1. Zr₂TiCu in P4/mmm, +3% biaxial strain parallel to (100): DFT (r2SCAN) atomic volume 19.4 Å³/atom
2. FeCoNi3 in Cm: DFT (r2SCAN) atomic volume 10.8 Å³/atom
3. LiO in P4₂/mnm: DFT (LDA) atomic volume 9.1 Å³/atom; vs observed: LiO (P63/mmc): volume 8.47 Å³/atom (diffraction)
4. HfSnS₂Te₂ in P-3m1: rVV10 atomic volume 27.1 Å³/atom